Simulation summary

LAK predicts that tetragonal PdPb₂ (I4/mcm) has a ΔEf of -0.15 eV per atom. HSE06+D3 gives monoclinic InTaO₄ a modulus of elasticity in shear (isotropic) of 79.7 GPa, an isotropic modulus of elasticity E of 211 GPa, a Poisson's ratio (polycrystalline average) of 0.323, a stiffness matrix element C11 of 287 GPa, a stiffness matrix element C12 of 167 GPa and a stiffness matrix element C13 of 165 GPa. revPBE gives CdCl2-type CoCl₂ (R-3m) (remark: it relaxed far from the starting structure) an atomic volume of 29.6 Å^3/atom. As measured, it has a volume of 21.09 Å³/atom (diffraction). revPBE+D3 gives orthorhombic FeOCl (Pmmn) (remark: D3 may have made this false) a spin moment of iron of 3.43 Bohr magnetons. vdW-DF2 predicts that titanite-type CaSi₂O₅ (C2/c) has a stiffness matrix element C33 of 329 GPa, a stiffness matrix element C44 of 25.7 GPa and a stiffness matrix element C66 of 83.0 GPa. BEEF-vdW gives HgSO4 (Pmn21) a lattice parameter a of 6.661 angstrom, a cell parameter along the b axis of 4.988 angstrom and a c-axis lattice parameter of 5.038 angstrom. In the lab, it shows a = 6.581, b = 4.785, c = 4.821 Å (diffraction, on the paper's own axes). revPBE gives cubic GdIn₃ (Pm-3m) a spin moment of gadolinium of 7.04 Bohr magnetons. PBE0 predicts that marcasite FeTe₂ has a ΔEf of -0.04 eV per atom. Experiment gives FeTe2 (Pnnm) a formation enthalpy of -17.3 kcal/mol (ε, 298 K). G₀W₀@PBE predicts that CsPbI2Br (Pnma) (on the r2SCAN+rVV10 structure) has a calculated energy band gap of 2.99 eV. DFT (r2SCAN) gives alpha-La₂S₃ an E_coh of 5.86 eV per atom. Experiment gives La2S3 (phase not stated) a cohesive energy of 6.04 eV per atom (heats of formation). vdW-DF3-opt2 predicts that tetragonal Nd₁₀OSe₁₄ (I4₁/acd) (remark: 4f levels left out) has a calculated Eg^dir of 1.38 eV. DFT-PBEsol gives B2 RuAl (Pm-3m) an atomic volume of 13.2 Å^3/atom. Measurements on it find a volume of 13.39 Å³/atom (diffraction). vdW-DF-cx gives beta-LiGaO₂ an atomic volume of 10.9 Å^3/atom. In the lab, LiGaO2 (Pna21) shows a volume of 10.75 Å³/atom (diffraction). optB88-vdW predicts that demicheleite-(Cl) (BiSCl) has a calculated Eg^dir of 1.89 eV. Experimentally, BiSCl (Pnma) has a band gap of 1.89 eV (experimental value quoted from Springer Materials). BLYP gives orthorhombic TbMnO₃ (Pnma) (remark: 4f levels left out) a calculated energy band gap of 0.87 eV. Experimentally, TbMnO3 (Pnma) has a smallest direct gap of 1.7 eV (single crystal, 295 K, ellipsometry). optB86b-vdW predicts that cubic BaIrO₃ (Pm-3m) has an atomic volume of 13.1 Å^3/atom. When it is measured, the volume is 13.79 Å³/atom (diffraction).